With r²SCAN, we obtain for the point defect V_In× in intermetallic ZrAuIn (space group #216) a change of the net moment by a vacancy of 3 μB.
Calculations on cesium silver hafnium telluride (CsAgHfTe₃) (space group #63) with r2SCAN+rVV10 yield a density of 6.76 g/cm³, an energy above competing phases of 38 meV/atom and a cohesive energy of 3.92 eV/atom.
Calculations on rhenium arsenide (Re₃As₇) (space group #229) with r2SCAN+rVV10 yield a net moment of 0.00 μB/atom.
Calculations on indium titanium molybdenum nitride (In₂Ti₂Mo₂N₃) (space group #166) with r²SCAN yield a volume of 13.3 Å³/atom.
Calculations on rubidium aluminum hafnium nitride (RbAl₂Hf₂N₅) (space group #164) with r2SCAN+rVV10 yield a share of the equilibrium shape on its main form of face of 55 %, an elongation of the equilibrium shape of 1, a sphericity of the equilibrium shape of 0.76 and a formation energy of a 5 nm particle of -1.405 eV per atom.
Calculations on beta-GaInO₃ with PBEsol yield a density of 6.25 g/cm³ and an energy above competing phases of 10 meV/atom.
Calculations on intermetallic Fe₃Ga₂(011̄2) (space group #166) with r²SCAN (remark: perhaps lowered by a distortion) yield a surface energy of 1.55 J/m2.
With r²SCAN, we obtain for WNiPt (space group P21/m) a shear modulus of 103 GPa and a Young's modulus of 276 GPa.
Calculations on intermetallic ZrMnZn₄ (space group #216) with r²SCAN yield a density of 7.47 g/cm³, an energy above competing phases of 65 meV/atom, a cohesive energy of 2.65 eV/atom and a states at Fermi level of 0.44 per eV per atom.
Calculations on B5C2N5 (space group P2/c) with r²SCAN yield a theoretical band gap of 1.56 eV.
Calculations on P on S's site in CdZnBe3S5 (space group P1) with r2SCAN+rVV10, against HSE06's band edges yield a defect's deepest level, from the nearer band edge of 1.26 eV, a defect's acceptor level, above the valence-band top of 1.26 eV, a defect's classical barrier to capture of 4.02 eV and a peak energy of the acceptor's emission of 2.70 eV.
With HSE06, we obtain for potassium hafnium oxide (K₂HfO₃) (space group #71) a theoretical band gap of 4.62 eV.
Calculations on Ge₃SiV₄Zr₄ (space group #6) with r²SCAN yield a volume of 16.9 Å³/atom.
Calculations on C₁₄Cs₂Te₃ (space group #1) with r²SCAN yield an energy of formation of -0.20 eV/atom.
Calculations on M-DyO₄Ta with r²SCAN yield an electronic permittivity of 4.32, a lowest optical vibration at Γ of 108 cm⁻¹ and a highest vibration at Γ, with the longitudinal shift of 828 cm⁻¹. Measurements on DyO4Ta (M'-type fergusonite, P2/a, P2/c) find an electronic permittivity of 4.66 (ceramic, 300 K, infrared reflectivity fit).
With r²SCAN, we obtain for Al₆BC₆Sc (space group #166) a shear modulus of 86 GPa and a Young's modulus of 221 GPa.
Calculations on intermetallic CsRbAu (space group #160) with r2SCAN+rVV10 yield a volume of 60.0 Å³/atom.
Calculations on potassium strontium antimonide (KSrSb) (space group #216) with r2SCAN+rVV10 yield a shear modulus of 12 GPa and a Young's modulus of 32 GPa.
With r2SCAN+rVV10, we obtain for strontium bismuth sulfide (Sr₇Bi₂S₁₀) (space group #5) a volume of 27.9 Å³/atom.
With r2SCAN+rVV10, we obtain for As₇Hg₆MoP₇ (space group #146) a volume of 23.9 Å³/atom.
Calculations on B20 FeSi(111) with r²SCAN yield a surface energy of 2.25 J/m2.
With r²SCAN, we obtain for chalcopyrite CuGaS₂ an energy of formation of -0.71 eV/atom.
Calculations on BC₂La₃N(010) (space group #63) with PBEsol yield a work function of 2.18 eV.
With r²SCAN, we obtain for scandium nickel antimonide (Sc₅Ni₂Sb) (space group #140) a shear modulus of 24 GPa and a Young's modulus of 66 GPa.
Calculations on K3Nb4W18Bi4 (space group P4/mmm) with r2SCAN+rVV10 yield a volume of 23.5 Å³/atom.
Calculations on Be₆Mg₂Se₅Te₃ (space group #1) with r2SCAN+rVV10 yield an energy of formation of -0.82 eV/atom.
Calculations on Y4Al4O11 (space group P1) with r²SCAN yield a net moment of 0.00 μB/atom.
Calculations on lanthanum nickel silicide (LaNiSi) (space group #198) with r²SCAN yield a bulk modulus of 95 GPa.
Calculations on lithium cobalt boride (LiCo₃B₂) (space group #191) with r²SCAN yield a largest atomic moment of 1.01 μB, a magnetisation of 0.00 T, a size of the spin polarisation at Fermi level of 0.00 % and a lead of parallel spins over the best other order of -49 meV per magnetic atom.
Calculations on lithium barium aluminum oxide (LiBa₂AlO₄) (space group #4) with r²SCAN yield a volume of 15.3 Å³/atom.
Calculations on I₄Nb₂Se₃Te (space group #1) with r2SCAN+D4 yield an energy of formation of -0.64 eV/atom.
With r²SCAN, we obtain for intermetallic ZrNi₃Zn₉ (space group #12) a net moment of 0.00 μB/atom.